Computed values

We ran r²SCAN on HfTaAu (space group P4/nmm) and found that its theoretical band gap Eg is 0.00 eV.

We ran r²SCAN on cubic ReNbTi2 (space group #225) and found that its net magnetization is 0.00 μB/atom.

We ran the Hubbard-I limit (on PBEsol, with multiplets scaled to measurement) on C-type Sm2O3 and found that its f-ion valence in the Hubbard-I approximation is 3 and its Hubbard-I charge-transfer energy ΔCT (filled bands → f shell) is 4.5 eV.

We ran r²SCAN+rVV10 on γ′-V2O5 and found that its V/N is 13.1 A^3/atom. Experimentally, V2O5 (Pmmn) has a volume of 12.80 Å³/atom (292 K, diffraction).

We ran anisotropic Eliashberg theory in r²SCAN on orthorhombic Ta4TmB10 (space group #65) and found that its anisotropic Eliashberg Tc (r2SCAN) is 3.0 K.

When hexagonal SnRhLa (space group #189) is calculated with r²SCAN, the net magnetization is 0.00 μB/atom.

We ran r²SCAN+rVV10 on orthorhombic Mn13Zn10CuTe24 (space group #21) and found that its calculated density is 5.29 g/cm3, its energy above the convex hull of competing phases is 32 meV/atom, its cohesive energy is 3.13 eV atom⁻¹ and its DOS(EF) is 0.10 per eV per atom.

We ran r²SCAN+U on the (01-12) surface plane of rhombohedral NiHgO2 (space group #166) and found that its specific surface energy is 0.51 J/m2.

We ran G₀W₀@r²SCAN (with r²SCAN's spin-orbit coupling added) on orthorhombic InMg2SbTe2 (space group #31) and found that its theoretical direct bandgap Eg,dir (G0W0 with SOC) is 1.84 eV and its theoretical difference between the direct and fundamental band gaps (G0W0+SOC) is 0.00 eV.

We ran r²SCAN on MgGa2GeN4 (space group I-4) and found that its elastic shear modulus is 101 GPa and its Young's modulus E is 256 GPa.

We ran r²SCAN on the (01-12) surface plane of rhombohedral TiIn2CdO6 (space group #146) and found that its specific surface energy is 1.24 J/m2.

When cubic BiAgSe2 (space group #227) (temperature: 600, bands: hse06, carriers: electrons, doping: 19) is calculated with AMSET without the carriers' screening of phonons (r²SCAN's bands fitted to HSE06's, with spin-orbit coupling), the n-type carrier mobility at 600 K computed with AMSET is 39 cm²/(V s), the AMSET-calculated n-type mobility at 600 K along the axis with the second-highest mobility is 39 cm²/(V s), the fraction of electron scattering due to polar phonons in the pure crystal at 600 K is 92 %, the intrinsic electron–polar-phonon scattering rate at 600 K is 108.5 per ps, the μe (n = 10¹⁹ cm⁻³, 600 K, AMSET) is 37 cm²/(V s) and the σ (AMSET, ne = 10¹⁹ cm⁻³, T = 600 K) is 59 S/cm.

When the (331) surface of FeZn7 (space group Fm-3m) is calculated with r²SCAN, the specific surface energy is 1.06 J/m2.

When cubic Sn2AuNaCl6 (space group #205) is calculated with r²SCAN, the elastic shear modulus is 5 GPa and the Young's modulus E is 13 GPa.

When tetragonal ZnMgSe2 (space group #115) is calculated with r²SCAN+rVV10, the κ_lat along the a axis at 300 K from the phonon Boltzmann equation in r2SCAN is 15.88 W/m-K, the r2SCAN lattice thermal conductivity κL in the b direction at 300 K from the phonon Boltzmann equation is 15.88 W/m-K, the lattice thermal conductivity κL in the c direction at 300 K from the phonon BTE with the r2SCAN functional is 13.99 W/m-K, the phonon mean free path at 50% cumulative lattice thermal conductivity at 300 K (BTE, r2SCAN) is 104.1 nm, the average lattice thermal conductivity κL at 300 K without isotope scattering (Boltzmann transport equation, r2SCAN) is 16.21 W/m-K and the four-phonon scattering rate of heat-carrying phonons normalized to their total rate at 300 K (Boltzmann equation, r2SCAN functional) is 18.0 %.

We ran r²SCAN+U on monoclinic CuTlO (space group #15) and found that its V/N is 19.5 A^3/atom.

When rhombohedral Ag3NSeO3 (space group #161) is calculated with AMSET without the carriers' screening of phonons (r²SCAN's bands fitted to HSE06's, with spin-orbit coupling), the AMSET hole drift mobility at T = 600 K is 1 cm²/(V s), the p-type PF_max (AMSET, 600 K) is 3.7 μW/(cm K²), the Seebeck coefficient calculated with AMSET at 600 K and a hole concentration of 10¹⁹ cm⁻³ is 558 uV/K, the peak p-type ZT at 600 K with an assumed lattice thermal conductivity is 0.21, the AMSET-calculated p-type mobility at 600 K along the axis with the second-highest mobility is 1 cm²/(V s) and the hole POP scattering rate at 600 K (undoped crystal) is 557.2 per ps.

When Mo2O5 (space group Pmmn) is calculated with r²SCAN+U, the enthalpy of formation is -1.92 eV atom⁻¹.

When monoclinic Ti6Ga2O13 (space group #12) is calculated with r²SCAN, the calculated density is 3.98 g/cm3, the energy above the convex hull of competing phases is 121 meV/atom and the cohesive energy is 6.27 eV atom⁻¹.

When tetragonal MgSr2H4F2 (space group #139) is calculated with r²SCAN, the enthalpy of formation is -1.59 eV atom⁻¹.

We ran r²SCAN+rVV10 on MgIrSbS3 (space group P21) and found that its net magnetization is 0.00 μB/atom.

When hexagonal InY3N2 (space group #194) is calculated with r²SCAN, the elastic shear modulus is 71 GPa and the Young's modulus E is 174 GPa.

We ran Eliashberg theory (on r²SCAN's linear response, with PBEsol's spin-orbit correction) on 1T-RhTe2 (space group P-3m1) (spin-orbit: if heavy) and found that its Tc (iso. Eliashberg, r2SCAN, incl. any SOC correction) is 2.9 K, its r2SCAN superconducting critical temperature from the anisotropic Eliashberg equations with any spin–orbit coupling (SOC) correction applied is 3.0 K, its EPC constant λ (r2SCAN, SOC-corrected where applicable) is 0.74, its ω_log (r2SCAN, with any SOC correction) is 8.9 meV, its Sommerfeld coefficient γ (r2SCAN, SOC-corrected where applicable) is 7.04 mJ/(mol K²) and its London magnetic penetration depth of the defect-free crystal (r2SCAN plus any SOC correction) is 56 nm.

We ran r²SCAN on cubic CdSrO2 (space group #227) and found that its calculated density is 6.48 g/cm3, its energy above the convex hull of competing phases is 28 meV/atom and its cohesive energy is 4.23 eV atom⁻¹.